Computed values

DFT-HSE06 gives NiAlGe (space group #129) an electronic DOS in a window of about ±0.2 eV centered on the Fermi energy of 0.263 states/eV per atom.

DFT-PBEsol gives NbTi2AlB (space group #123) an elastic modulus C33 of 350.8 GPa, an elastic modulus C44 of 65.69 GPa, a Poisson's ratio (Voigt–Reuss–Hill average) of 0.246, a polycrystalline longitudinal elastic wave velocity v_l of 7.497 km/s, a polycrystalline shear wave velocity of 4.352 km/s and an elastic Debye temperature θ_D of 577.5 K.

MACE-MPA-0 (machine-learned potential) gives SrMn2P2 (space group #69) a largest normal-mode wavenumber at the simulation cell's Brillouin-zone center of 328.1 cm-1.

CHGNet 0.3.0 (machine-learned potential) gives In4P2AsSb (space group #156) (at 4 GPa) (remark: doubtful: it relaxed to a cell whose proportions differ from the given one's by over 8%; without LO-TO splitting) a top zone-centre optical mode of 308 cm-1.

DFT-r2SCAN gives LaRuP (space group #129) a formation energy from the elements of -1.1 eV per atom.

Stillinger-Weber (force field) gives ordered CdSe0.5S0.5 (space group #156) (2 + 2 superlattice) a volume per atom of 26 Å³ per atom.

DFT-PBEsol predicts that InAl3P2Sb2 (space group #8) (-2% biaxial strain in the (001) plane) (remark: without LO-TO splitting) has a top zone-centre optical mode of 441 cm-1.

GW (G0W0 from PBE) gives LiAl2 (space group #225) an electronic DOS in a window of about ±0.2 eV centered on the Fermi energy of 0.365 states/eV per atom and a mean magnitude of the group velocity on the Fermi surface of 11.32 10⁵ m/s.

mBJ predicts that AgZn2AlTe4 (space group #121) has a harmonic mean of the directional hole effective masses of 0.454 m_e.

DD-RSH-CAM+SOC predicts that Rb3K3TeS2Se3 (space group #146) has a theoretical lowest direct bandgap of 3.058 eV.

DFT (LDA) predicts that Sn2SiGe3 (space group Cm) has a formation energy from the elements of 0.1 eV per atom.

DFT-r2SCAN predicts that Ti4C2GeCd (space group #187) has a phonon-limited basal-plane resistivity at 300 K of 14.62 micro-ohm cm, a phonon-limited electrical resistivity ρ_c at 300 K of 66.23 micro-ohm cm, a λ_ep of 0.235 and a mean free path l_e of conduction electrons at 300 K of 9.077 nm.

DFT-HSE06 gives YAl2ScO6 (space group #1) a theoretical electronic band gap of 5.5 eV.

DFT-HSE06 predicts that MoRu5 (space group #189) has a volume per atom of 14 Å³ per atom.

DFT-HSE06 gives RbInF2Cl2 (space group #123) a theoretical electronic band gap of 4.9 eV.

DFT-PBEsol gives AgCuSb2S4 (space group I-42m) (remark: without LO-TO splitting) a top zone-centre optical mode of 247 cm-1.

DFT-HSE06 gives NaLiTeO4 (space group #82) a frequency of the lowest Γ-point optical mode (negative values denote imaginary frequencies) of 142.7 cm-1.

r²SCAN+SOC predicts that LaRh2B2O (space group #139) (+4.5% shear strain between [110] and [001]) has an electronic DOS in a window of about ±0.2 eV centered on the Fermi energy of 0.335 states/eV per atom, a strain-induced change in total energy of 7.385 meV per atom and a shear component of the stress tensor of 4.136 GPa.

PET-OMat-S (machine-learned potential) gives antifluorite lithia (+1.5% uniaxial strain along [111]) a volume per atom of 8 Å³ per atom. Measurements on unstrained Li2O (Fm-3m) find a volume of 8.18 Å³/atom (diffraction).

DFT-r2SCAN predicts that rock salt magnesium telluride (at 0.5 GPa) has a unit-cell parameter a of 5.925 angstrom, a crystallographic density D_x of 4.851 g/cm3, a mean nearest-neighbour (NN) spacing of 2.963 angstrom, a smallest first-neighbour distance of magnesium of 2.963 angstrom, a maximum first-shell Mg–neighbour separation r_max of 2.963 angstrom and a relative change in volume ΔV/V_0 of -0.952 %. Experiment gives MgTe (wurtzite, P63mc) at ambient pressure a density of 3.85 g/cm³.

WC predicts that Hf2CS MAX phase (space group #194) has a volume per atom of 15 Å³ per atom.

DFT-HSE06 gives Mg2CdZn2Te5 (space group I-4m2) a theoretical electronic band gap of 2.3 eV.

optB88-vdW gives HfSi2GeO8 (space group #35) (at 1.5 GPa) a volume per atom of 9 Å³ per atom.

PET-MAD-S 1.6 (machine-learned potential) gives Ge4RuP4 (space group #1) (+3% biaxial strain in the (001) plane) a volume per atom of 19 Å³ per atom.